Formula & Space group & Case & Theory & Result & experiment \\
\hline
ZrPtS$_{4}$ & P2/m & - & PBE+D3(BJ) & lattice constant a 5.632 Å; b-axis lattice constant 3.609 Å; unit-cell parameter c 5.834 Å; density 5.813 g cm⁻³; average distance from each atom to its closest neighbor 2.451 Å & - \\
MgHgSe$_{2}$ & R3m & -1.6% biaxial strain in the (0001) plane & DFT (PBE) & lattice constant a 4.282 Å; unit-cell parameter c 21.35 Å; density 5.625 g cm⁻³; average distance from each atom to its closest neighbor 2.618 Å; min. Se–1NN distance 2.596 Å; d$_{max}$ from Se to its first coordination shell 2.694 Å & - \\
HfN & P63/mmc & - & DFT (PBE) & lattice constant a 3.160 Å; unit-cell parameter c 5.456 Å; density 13.55 g cm⁻³; average distance from each atom to its closest neighbor 2.278 Å & HfN (cubic, Fm-3m): density = 13.9 g/cm³ \\
In$_{3}$BP$_{4}$ & P$\bar{4}$3m & - & DFT (PBEsol) & lattice constant a 5.533 Å; density 4.697 g cm⁻³; average distance from each atom to its closest neighbor 2.229 Å; min. P–1NN distance 2.046 Å; d$_{max}$ from P to its first coordination shell 2.046 Å & - \\
LiGaAsCl & I2$_{1}$2$_{1}$2$_{1}$ & +1% biaxial strain in the (010) plane & DFT (PBE) & lattice constant a 6.020 Å; b-axis lattice constant 5.965 Å; unit-cell parameter c 10.64 Å; density 3.252 g cm⁻³; average distance from each atom to its closest neighbor 2.426 Å; min. Ga–1NN distance 2.392 Å & - \\
Nb$_{3}$WO$_{8}$ & Cmmm & +2% biaxial strain in the (010) plane & r2SCAN meta-GGA & lattice constant a 7.126 Å; b-axis lattice constant 6.963 Å; unit-cell parameter c 5.812 Å; density 6.801 g cm⁻³; average distance from each atom to its closest neighbor 2.018 Å; min. Nb–1NN distance 2.025 Å & - \\
LaLuO$_{3}$ & P2$_{1}$/m & - & DFT (PBE) & lattice constant a 5.881 Å; b-axis lattice constant 3.753 Å; density 8.230 g cm⁻³; average distance from each atom to its closest neighbor 2.242 Å; lattice angle β of the conventional cell 90.90 degrees & - \\
TiNbSiGe & Pmm2 & +1% biaxial strain in the (001) plane & r2SCAN meta-GGA & lattice constant a 3.621 Å; b-axis lattice constant 7.657 Å; unit-cell parameter c 4.618 Å; density 6.264 g cm⁻³; average distance from each atom to its closest neighbor 2.623 Å; min. Nb–1NN distance 2.587 Å & - \\
GeSi$_{3}$O$_{8}$ & Pmmm & -1.5% uniaxial strain along [001] & DFT (PBEsol) & lattice constant a 2.746 Å; b-axis lattice constant 5.996 Å; unit-cell parameter c 5.942 Å; density 4.836 g cm⁻³; average distance from each atom to its closest neighbor 1.786 Å; min. Ge–1NN distance 1.843 Å & - \\
ScSb$_{3}$Se$_{3}$Te$_{3}$ & Cm & at 2 GPa & DFT (PBE) & lattice constant a 14.08 Å; b-axis lattice constant 4.007 Å; unit-cell parameter c 10.24 Å; density 5.925 g cm⁻³; average distance from each atom to its closest neighbor 2.762 Å; min. Sb–1NN distance 2.729 Å & - \\
Y$_{2}$Sc$_{4}$InN$_{7}$ & Cm & -2.25% uniaxial strain along [100] & DFT-LDA & lattice constant a 13.82 Å; b-axis lattice constant 3.261 Å; unit-cell parameter c 7.942 Å; density 5.700 g cm⁻³; average distance from each atom to its closest neighbor 2.207 Å; min. Sc–1NN distance 2.157 Å & - \\
Al$_{4}$Se$_{3}$Te$_{3}$ & P2/m & +0.5% biaxial strain in the (001) plane & PBE+D3(BJ) & lattice constant a 6.664 Å; b-axis lattice constant 3.783 Å; unit-cell parameter c 9.615 Å; density 4.986 g cm⁻³; average distance from each atom to its closest neighbor 2.578 Å; min. Se–1NN distance 2.452 Å & - \\
Cu$_{3}$VSe$_{2}$S$_{2}$ & Cmm2 & +2.4% biaxial strain in the (010) plane & r2SCAN meta-GGA & lattice constant a 7.801 Å; b-axis lattice constant 7.758 Å; unit-cell parameter c 5.607 Å; density 4.538 g cm⁻³; average distance from each atom to its closest neighbor 2.275 Å; min. Se–1NN distance 2.341 Å & - \\
ScIn$_{2}$GaO$_{6}$ & R3 & - & DFT (PBE) & lattice constant a 5.407 Å; unit-cell parameter c 14.38 Å; density 6.026 g cm⁻³; average distance from each atom to its closest neighbor 2.070 Å; min. In–1NN distance 2.128 Å; d$_{max}$ from In to its first coordination shell 2.324 Å & - \\
HfSn$_{3}$O$_{8}$ & C222 & -2.25% biaxial strain in the (001) plane & r2SCAN meta-GGA & lattice constant a 5.510 Å; b-axis lattice constant 10.15 Å; unit-cell parameter c 5.786 Å; density 6.798 g cm⁻³; average distance from each atom to its closest neighbor 2.048 Å; min. Hf–1NN distance 2.048 Å & - \\
stannite Cu2CdSiTe4 & I-42m & at 2 GPa & DFT (PBEsol) & lattice constant a 6.020 Å; unit-cell parameter c 11.63 Å; density 6.127 g cm⁻³; average distance from each atom to its closest neighbor 2.548 Å; min. Cd–1NN distance 2.775 Å; d$_{max}$ from Cd to its first coordination shell 2.775 Å & Cu2CdSiTe4 (stannite, I-42m) at ambient pressure: a = 6.11, c = 11.811 Å (300 K); Cu2CdSiTe4 (tetragonal, I-42m) at ambient pressure: density = 5.8811 g/cm³ (calculated from X-ray cell) \\
Pb$_{2}$TiSnO$_{6}$ & I4mm & +1.5% biaxial strain in the (001) plane & DFT (PBE) & lattice constant a 5.568 Å; unit-cell parameter c 9.590 Å; density 7.562 g cm⁻³; average distance from each atom to its closest neighbor 2.047 Å; min. O–1NN distance 1.733 Å; d$_{max}$ from O to its first coordination shell 2.084 Å & - \\
SnSSe & - & nanosheet & DFT (PBEsol) & lattice constant a 3.724 Å; average distance from each atom to its closest neighbor 2.626 Å; thickness d from the bottommost to the topmost atom 3.063 Å & - \\
AlInO$_{3}$ & R$\bar{3}$c & -1% biaxial strain in the (0001) plane & DFT (PBE) & lattice constant a 5.178 Å; unit-cell parameter c 13.10 Å; density 6.218 g cm⁻³; average distance from each atom to its closest neighbor 1.952 Å; min. Al–1NN distance 1.920 Å; d$_{max}$ from Al to its first coordination shell 1.920 Å & - \\
In$_{3}$GaSe$_{4}$ & I$\bar{4}$2m & -1.5% uniaxial strain along [001] & r2SCAN meta-GGA & lattice constant a 8.165 Å; unit-cell parameter c 6.492 Å; density 5.602 g cm⁻³; average distance from each atom to its closest neighbor 2.660 Å; min. Ga–1NN distance 2.437 Å; d$_{max}$ from Ga to its first coordination shell 2.437 Å & - \\
W$_{3}$Mo & P2/m & - & DFT (PBE) & lattice constant a 2.747 Å; b-axis lattice constant 4.500 Å; unit-cell parameter c 5.266 Å; density 16.77 g cm⁻³; average distance from each atom to its closest neighbor 2.747 Å; lattice angle β of the conventional cell 99.95 degrees & - \\
MgS & P3m1 & -1% biaxial strain in the (0001) plane & DFT (PBE) & lattice constant a 3.994 Å; unit-cell parameter c 26.45 Å; density 2.049 g cm⁻³; average distance from each atom to its closest neighbor 2.454 Å; min. S–1NN distance 2.452 Å; d$_{max}$ from S to its first coordination shell 2.467 Å & unstrained MgS (Fm-3m): density = 2.68 g/cm³ (pycnometry) \\
InAlP2 & P-4m2 & +0.5% biaxial strain in the (001) plane & DFT (PBE) & lattice constant a 4.064 Å; unit-cell parameter c 5.701 Å; density 3.593 g cm⁻³; average distance from each atom to its closest neighbor 2.446 Å; min. P–1NN distance 2.408 Å; d$_{max}$ from P to its first coordination shell 2.560 Å & - \\
Hg2SeTe & R3m & +2% uniaxial strain along [0001] & DFT (PBE) & lattice constant a 4.545 Å; unit-cell parameter c 22.80 Å; density 7.423 g cm⁻³; average distance from each atom to its closest neighbor 2.764 Å; min. Se–1NN distance 2.720 Å; d$_{max}$ from Se to its first coordination shell 2.770 Å & - \\
NaAgClBr & R3m & -1.5% biaxial strain in the (0001) plane & DFT (PBEsol) & lattice constant a 3.996 Å; unit-cell parameter c 19.49 Å; density 4.550 g cm⁻³; average distance from each atom to its closest neighbor 2.779 Å; min. Na–1NN distance 2.779 Å; d$_{max}$ from Na to its first coordination shell 2.947 Å & - \\
SnSi3 & P-4m2 & -3% biaxial strain in the (001) plane & DFT (PBE) & lattice constant a 3.939 Å; unit-cell parameter c 5.925 Å; density 3.667 g cm⁻³; average distance from each atom to its closest neighbor 2.422 Å; min. Sn–1NN distance 2.558 Å; d$_{max}$ from Sn to its first coordination shell 2.558 Å & - \\
Heusler MnNi$_{2}$Ge & - & at 5 GPa & DFT (PBE) & lattice constant a 5.751 Å; density 8.554 g cm⁻³; average distance from each atom to its closest neighbor 2.490 Å; min. Ge–1NN distance 2.490 Å; d$_{max}$ from Ge to its first coordination shell 2.490 Å; ΔV/V -2.871 % & MnNi2Ge (L2_1 Heusler, cubic, Fm-3m) at ambient pressure: a = 5.822 Å (300 K, x-ray diffraction) \\
Bi2STe2 & R3m & - & PBE+D3(BJ) & lattice constant a 4.264 Å; unit-cell parameter c 28.97 Å; density 7.701 g cm⁻³; average distance from each atom to its closest neighbor 2.969 Å; min. Te–1NN distance 3.031 Å; d$_{max}$ from Te to its first coordination shell 3.276 Å & Bi2STe2 (tetradymite, R-3m): density = 7550 kg/m³ \\
TiPBr & P3m1 & -0.5% biaxial strain in the (0001) plane & PBE+D3(BJ) & lattice constant a 3.473 Å; unit-cell parameter c 5.903 Å; density 4.275 g cm⁻³; average distance from each atom to its closest neighbor 2.479 Å; min. Ti–1NN distance 2.379 Å; d$_{max}$ from Ti to its first coordination shell 2.678 Å & - \\
CdHgSe$_{2}$ & P$\bar{4}$m2 & -1.5% biaxial strain in the (001) plane & DFT (PBE) & lattice constant a 4.349 Å; unit-cell parameter c 6.354 Å; density 6.507 g cm⁻³; average distance from each atom to its closest neighbor 2.687 Å; min. Se–1NN distance 2.681 Å; d$_{max}$ from Se to its first coordination shell 2.705 Å & - \\
LaYO3 & P3m1 & - & DFT (PBEsol) & lattice constant a 3.779 Å; unit-cell parameter c 5.912 Å; density 6.263 g cm⁻³; average distance from each atom to its closest neighbor 2.308 Å; min. O–1NN distance 2.204 Å; d$_{max}$ from O to its first coordination shell 3.084 Å & - \\
HfWCo & Fmmm & +0.75% biaxial strain in the (100) plane & DFT (PBEsol) & lattice constant a 4.885 Å; b-axis lattice constant 8.614 Å; unit-cell parameter c 8.703 Å; density 15.28 g cm⁻³; average distance from each atom to its closest neighbor 2.550 Å; min. Co–1NN distance 2.442 Å & - \\